Calculated properties

M06-HF predicts that MgLa2ZrO6 [#148] (+1.5% (0001) biaxial strain, out-of-plane dimension fixed) has a calculated bandgap of 13.07 eV.
MACE-MPA-0 (machine-learned potential) gives Co4PtRh3 [#160] an E_form of 0.06 eV per atom.
r²SCAN+D3(BJ) predicts that C22H15Br2O6P [#1] (remark: doubtful) has a me* of 4.88 m₀.
DFT-PBEsol gives BaLaCuS3 [Cmcm] a cell volume per atom of 24.1 Å^3/atom.
WC gives a two-dimensional (2D) nanosheet of TaMoS2Se2 (uniaxial strain of +1% parallel to the shortest primitive vector) a N(E) within ~0.2 eV of EF of 0.517 states/eV per atom.
DFT-PBEsol gives AlCrRh4Ga2 [#123] (P = 9 GPa) a unit-cell edge length a of 4.166 Å, a lattice constant c of 5.901 Å, a density of 10.21 g/cm³, an average nearest-neighbour interatomic distance of 2.547 Å, a minimum distance from Al to its nearest neighbors of 2.542 Å and a longest Al–X distance (X = first-shell neighbor) of 2.542 Å.
DFT-PBEsol gives Co7Ir [#139] a magnetization M of 1.62 μB/atom.
SevenNet-l3i5 (machine-learned potential) gives Ta3Ni4 [#139] a cell volume per atom of 13.9 Å^3/atom.
r²SCAN+D3(BJ) predicts that TaMo2Se6 [#8] has a cell volume per atom of 20.8 Å^3/atom.
DFT-HSE06 predicts that ScPtPd2 [P4/mmm] (remark: without LO-TO splitting) has a highest Γ-point phonon frequency of 207 cm⁻¹.
vdW-DF-cx gives Mg2LuWO6 [#146] a cell volume per atom of 11.4 Å^3/atom.
HSE06+D3 gives carbon dioxide (CO2) [#205] a unit-cell edge length a of 5.681 Å, a density of 1.595 g/cm³, an average nearest-neighbour interatomic distance of 1.162 Å and a shortest interatomic distance involving C of 1.162 Å. Experimentally, it has a = 5.63 Å (C2 type) and a density of 1.56 g/cm³ (cubic, 194 K).
HSEsol gives Fe4Si3Ge3 [#21] a calculated bandgap of 0.76 eV.
DSH gives Sc2Si4O11 [#2] (+1.6% [100] uniaxial strain, lateral dimensions fixed) a calculated bandgap of 8.43 eV.
HISS gives Nb2CrFe3 [#194] (+1.2% [0001] uniaxial strain) a N(E) within ~0.4 eV of EF of 0.436 states/eV per atom, a spin polarization near the Fermi level of 48.52 % and a maximum atom-resolved spin moment of 3.024 μB.
MACE-MPA-0 (machine-learned potential) predicts that cubic barium zirconate (initialized in the P4/mbm phase) has a cell volume per atom of 15.4 Å^3/atom. As measured, BaZrO3 (Pm-3m) has a volume of 14.73 Å³/atom (diffraction).